Ba$_{2}$CuO$_{2}$I (#166); PET-OMAD-S (machine-learned potential); V/N: 27.1 Å3/atom [experiment: Ba2CuO2I (P21/m): volume = 28.10 Å³/atom (diffraction)]
lanthanum lutetium oxide LaLu$_{3}$O$_{6}$ (#31), ε$_{biax}$ = +1% in the (100) plane; SevenNet-0 (machine-learned potential); V/N: 13.1 Å3/atom
intermetallic YMoPb (#129); DFT-HSE06; V/N: 22.9 Å3/atom
thallium bismuth telluride TlBiTe$_{2}$ (#160); DFT-r2SCAN; V/N: 36.2 Å3/atom
ScIn2N3 (P-3m1), -2.25% biaxial strain in the (0001) plane; SevenNet-0 (machine-learned potential); V/N: 12.2 Å3/atom
WNbFe (Imma); PET-OMat-S (machine-learned potential); V/N: 15.2 Å3/atom
lithium beryllium tin selenide Li$_{2}$BeSnSe$_{4}$ (#82); DFT-r2SCAN; V/N: 23.1 Å3/atom
intermetallic Ag$_{2}$ZnIn (#65); BEEF-vdW; V/N: 19.5 Å3/atom
Pb$_{4}$HgSTe$_{4}$ (#160); DFT-PBEsol; V/N: 40.1 Å3/atom
V7Ge (Pm-3); DFT-PBEsol; V/N: 13.0 Å3/atom
ordered GeS$_{0.5}$Se$_{1.5}$ (#2); rVV10; V/N: 23.1 Å3/atom
barium nickel tin germanide BaNiSnGe$_{2}$ (#107); BEEF-vdW; V/N: 23.0 Å3/atom
NbRhCu4 (F-43m); PET-MAD-S 1.6 (machine-learned potential); V/N: 12.6 Å3/atom
ordered SrRu$_{2}$SiAs$_{0.5}$P$_{0.5}$ (#38); DFT-r2SCAN; V/N: 18.4 Å3/atom
MgTi2Zr (P4mm); DFT-PBEsol; V/N: 19.3 Å3/atom
chromium iron silicide CrFe$_{2}$Si (#139); MACE-MPA-0 (machine-learned potential) (remark: doubtful); V/N: 10.8 Å3/atom